Computed values

Within r²SCAN, ZrNbCGe (P-3m1) is found to have a mean atomic volume of 15.4 Å3/atom.
Within GGA-PBEsol, Cu1 Sn1 Ti2 (P4/mmm, No. 123) is found to have a mean atomic volume of 16.0 Å3/atom.
Within r²SCAN, K2 Pb2 Se3 (C2/m, No. 12) is found to have a mean atomic volume of 37.5 Å3/atom.
Au6 In1 Sn1 (Fm-3m, No. 225) was studied in PET-OMat-S (machine-learned potential), where its mean atomic volume equals 19.4 Å3/atom.
SrCaSn (F-43m) was studied in PET-OMat-S (machine-learned potential), where its mean atomic volume equals 39.7 Å3/atom. When SrCaSn (Pnma) is measured, the volume is 35.12 Å³/atom (diffraction).
trivanadium silicide (P4/mmm, No. 123) was studied in AM05, where its mean atomic volume equals 12.8 Å3/atom. In the lab, V3Si (Pm-3n) shows a volume of 13.30 Å³/atom (diffraction).
Within r²SCAN, Cu4 Mg1 P2 (P42/mnm, No. 136) (-2.4% biaxial strain in the (001) plane) is found to have a mean atomic volume of 13.2 Å3/atom.
calcium titanate (R-3, No. 148) was studied in MS-B86bl, where its mean atomic volume equals 12.5 Å3/atom. Measurements on CaTiO3 (Pnma) find a volume of 11.17 Å³/atom (298 K, diffraction).
S1 Sb3 Sc1 Te5 (R3m, No. 160) was studied in rVV10, where its mean atomic volume equals 31.4 Å3/atom.
Within HSE12s, C4 Si1 Ta1 V2 (P3m1, No. 156) (at 4.5 GPa) is found to have a mean atomic volume of 11.3 Å3/atom.
rock-salt lithium fluoride (+1.6% biaxial strain in the (110) plane) was studied in DFT-LDA, where its mean atomic volume equals 7.9 Å3/atom. In experiments on unstrained LiF (Fm-3m), the volume is 8.17 Å³/atom (diffraction).
Within r²SCAN, Ge1 Ir1 Si3 V3 (R3, No. 146) is found to have a mean atomic volume of 13.4 Å3/atom.
Within optPBE-vdW, 2H-SnS2 (P-3m1) is found to have a mean atomic volume of 24.2 Å3/atom.
AlB4N5 (I-4) (+3% biaxial strain in the (001) plane) was studied in GGA-PBEsol, where its mean atomic volume equals 6.9 Å3/atom.
molybdenum diboride (Pmmn, No. 59) was studied in HSE, where its mean atomic volume equals 9.4 Å3/atom. Experimentally, MoB2 (P6/mmm) has a volume of 8.27 Å³/atom (diffraction).
Within GGA-PBEsol, Co1 Cu1 Mn3 Zr1 (R3m, No. 160) is found to have a mean atomic volume of 12.4 Å3/atom.
Ag2 Ba1 Ca1 Zn2 (P-3m1, No. 164) was studied in r2SCAN+SOC, where its mean atomic volume equals 25.5 Å3/atom.
Within WC, Al1 As4 Ga2 In1 (I-42m, No. 121) is found to have a mean atomic volume of 24.2 Å3/atom.
Ni1 Si1 Ta1 (F-43m, No. 216) (-1% biaxial strain in the (001) plane) was studied in GGA-PBEsol, where its mean atomic volume equals 14.6 Å3/atom.
lanthanum niobate (I41/a, No. 88) (-1.5% uniaxial strain along [001]) was studied in PET-OMat-S (machine-learned potential), where its mean atomic volume equals 14.4 Å3/atom. In experiments on unstrained LaNbO4 (C2/c), the volume is 13.95 Å³/atom (diffraction).
Within BLYP, indium (I4/mmm, No. 139) (-2% uniaxial strain along [001]) is found to have a mean atomic volume of 31.7 Å3/atom. When unstrained In (I4/mmm) is measured, the volume is 26.02 Å³/atom (diffraction).
Au1 P1 Se4 (P-1, No. 2) was studied in r2SCAN+rVV10+SOC, where its mean atomic volume equals 28.6 Å3/atom.
Within r²SCAN, F6 Fr2 Ga1 Na1 (Fm-3m, No. 225) is found to have a mean atomic volume of 17.2 Å3/atom.
Ga1 Ge1 N2 Ti4 (P-6m2, No. 187) was studied in r²SCAN, where its mean atomic volume equals 12.8 Å3/atom.
2H-silicon (-1.5% biaxial strain in the (10-10) plane) was studied in r²SCAN, where its mean atomic volume equals 19.7 Å3/atom. In the lab, unstrained Si (Fd-3m) shows a volume of 20.02 Å³/atom (diffraction).
B5 P3 Sb2 (R3m, No. 160) was studied in GGA-PBEsol, where its mean atomic volume equals 14.0 Å3/atom.
Cu2 Ga1 In1 S4 (I-42m, No. 121) was studied in PET-OMat-S (machine-learned potential), where its mean atomic volume equals 20.3 Å3/atom.
Within rMS-RPBEl, TaPt (P4/mmm) is found to have a mean atomic volume of 15.9 Å3/atom.
Within LAK, Al1 C1 Nb3 (Pm-3m, No. 221) is found to have a mean atomic volume of 16.5 Å3/atom.
Within r²SCAN, Ge2 Si1 (Pnnm, No. 58) is found to have a mean atomic volume of 18.1 Å3/atom.
InGaSSe (P3m1) was studied in rev-vdW-DF2, where its mean atomic volume equals 25.6 Å3/atom.
gallium vanadate (Cmcm, No. 63) was studied in GGA-PBEsol, where its mean atomic volume equals 11.5 Å3/atom.